As2 Cu3 Pd1 (space group P-4m2, tetragonal) / DFT (LDA) / density ρ 8.863 g/cm3 / average nearest-neighbor distance 2.435 angstrom / a-axis lattice constant 3.765 angstrom / lattice constant c 5.907 angstrom / mean distance d_avg of the 12 nearest atoms from the Pd site 2.609 angstrom
GeSi4C5 (space group R3m) / optB88-vdW / volume 11.2 Å³ per atom
Ge1 S2 Si1 Zr2 (space group P-4m2, tetragonal), -1.6% (001) biaxial strain / DFT-PBEsol (remark: without LO-TO splitting) / highest optical phonon frequency at Γ 348 1/cm
Ni7Al2Ga2 (space group P-6m2), -2% biaxial strain in the (0001) plane / DFT-PBE / volume 12.1 Å³ per atom
Ru4N3 (space group I4/mmm) / DFT-PBEsol / density ρ 10.25 g/cm3 / average nearest-neighbor distance 2.044 angstrom / a-axis lattice constant 4.049 angstrom / average distance from the Ru site to its first coordination shell 2.141 angstrom
Ag3Cr2NiO6 (space group C2/m) / PBE+U / volume 12.4 Å³ per atom
yttrium indium oxide (space group R32, rhombohedral) / DFT-PBE / calculated lowest direct bandgap 2.721 eV
CdGeNAs (space group P3m1) / PET-OMat-S (machine-learned potential) / single-crystal elastic constant C44 18.37 GPa / ν (Hill average) 0.303 / longitudinal sound speed in the polycrystalline material 4.329 km/s / shear sound speed (polycrystalline) 2.301 km/s / Debye temperature from elastic constants 281.2 K
CNH6F, two-dimensional crystal / HSEsol (remark: doubtful) / CBM depth below vacuum 2.46 eV
Mo1 Ni1 Ta1 W1 (space group F-43m, cubic) / MACE-MPA-0 (machine-learned potential) / volume 15.2 Å³ per atom
K1 Li1 Te1 (space group P4/nmm, tetragonal), +1.5% (001) biaxial strain / DFT-PBEsol / strain energy 1.376 meV per atom / average in-plane normal stress (+ tensile, − compressive) 0.530 GPa
O6 Pb2 Sn1 Ti1 (space group I4/m, tetragonal) / SCAN / electron effective mass 0.33 m₀
Al1 Ga3 O6 (space group Cm, monoclinic), under uniaxial strain of +1.2% in the [100] direction / DFT-PBE / calculated lowest direct bandgap 2.756 eV [experimental value: Al0.5Ga1.5O3 (alloy, monoclinic beta, C2/m): band gap = 5.15 eV (film, XPS energy loss onset)]
Co7 Rh3 (space group P3m1, trigonal) / DFT (r2SCAN) / N(E) within ~0.2 eV of E_F 0.840 states/eV per atom / spin polarization near the Fermi level -43.95 % / largest on-site spin moment 2.187 Bohr magnetons
Bi2MnFeO6 (space group R3) / DFT-PBEsol / a-axis lattice constant 5.492 angstrom / lattice constant c 13.42 angstrom / density ρ 8.881 g/cm3 / average nearest-neighbor distance 2.022 angstrom / shortest center-to-vertex distance in the O coordination polyhedron 1.923 angstrom / longest O bond length in the first coordination shell 2.071 angstrom
Cd2SeTe (space group P3m1) / Stillinger-Weber (force field) (remark: without LO-TO splitting) / highest optical phonon frequency at Γ 242 1/cm
Br2 Cs4 F3 Rb1 (space group P4/mmm, tetragonal) / DFT-PBE / orientationally averaged effective hole mass (harmonic average) 1.484 m₀
bismuth trifluoride (space group Fm-3m, cubic) / DFT-PBE / total energy with respect to the Pnma structure 266.4 meV per atom
2H-tungsten disulfide / rVV10 / volume 18.6 Å³ per atom [experimental value: volume = 17.68 Å³/atom (diffraction)]
Ga3InN4 (space group Cmmm), on the lattice of Sc3InN4 / PW91 / calculated E_g 0.00 eV [experimental value: In0.25Ga0.75N (alloy, wurtzite, P63mc): band gap = 2.71 eV (film, spectroscopic ellipsometry)]
Al5 Ta3 (space group Pmmm, orthorhombic), +1% (001) biaxial strain / DFT-PBE / a-axis lattice constant 3.915 angstrom / cell parameter along the b axis 4.118 angstrom / lattice constant c 8.232 angstrom / density ρ 8.480 g/cm3 / average nearest-neighbor distance 2.782 angstrom / shortest center-to-vertex distance in the Al coordination polyhedron 2.744 angstrom
SnCdO2 (space group P4/nmm) / DFT (LDA) / calculated E_g 0.81 eV
BaSrMn2O5 (space group Pmc21), spins ferromagnetic / DFT-PBE / formation energy per atom -2.22 eV/atom
Nd2AlGaO6 (space group R-3), +1.5% biaxial strain in the (0001) plane / DFT-PBEsol / a-axis lattice constant 5.473 angstrom / lattice constant c 12.84 angstrom / density ρ 7.195 g/cm3 / average nearest-neighbor distance 2.006 angstrom / shortest center-to-vertex distance in the O coordination polyhedron 1.909 angstrom / longest O bond length in the first coordination shell 1.982 angstrom
cubic BaTiO3 (space group Pm-3m) / TASK / calculated E_g 2.46 eV [experimental value: band gap = 3.41 eV (thermal gap from high-temperature equilibrium conductivity (above 600 C), conductivity minimum vs PO2)]
PtCoGeSi (space group P21/m) / MACE-MPA-0 (machine-learned potential) / minimum optical phonon frequency ω_min at the Γ point (imaginary modes negative) 81.44 1/cm
Be1 Cd2 S2 Se1 (space group P3m1, trigonal) / DFT-PBE / electron effective mass 0.15 m₀
β-tin silicon / DFT (r2SCAN) / N(E) within ~0.2 eV of E_F 0.334 states/eV per atom / average Fermi velocity 13.03 10⁵ m/s / energy relative to the diamond cubic phase 433.9 meV per atom
germanium selenide, two-dimensional crystal, uniaxial strain of +1.5% parallel to the shortest primitive vector / hybrid DFT (HSE06) / calculated lowest direct bandgap 1.272 eV
As1 Ga1 In1 P1 (space group Cm, monoclinic), +3% (001) biaxial strain / PET-OMat-S (machine-learned potential) / strain energy 14.38 meV per atom / average in-plane normal stress (+ tensile, − compressive) 2.972 GPa
Hf2WMo3N6 (space group P3m1), -0.75% biaxial strain in the (0001) plane / DFT (r2SCAN) / a-axis lattice constant 2.891 angstrom / lattice constant c 17.35 angstrom / density ρ 12.07 g/cm3 / average nearest-neighbor distance 2.194 angstrom / shortest center-to-vertex distance in the W coordination polyhedron 2.186 angstrom / longest W bond length in the first coordination shell 2.190 angstrom
NiP2O6 (space group P-31m) / DFT-PBEsol (remark: not the ground state) / bulk elastic modulus 208 GPa